First-principles data

When AlGa3O6 [Cm] is calculated with DFT-LDA, the theoretical E_g (direct) is 2.711 eV. When Al0.5Ga1.5O3 (alloy, monoclinic beta, C2/m) is measured, the band gap is 5.15 eV (film, XPS energy loss onset).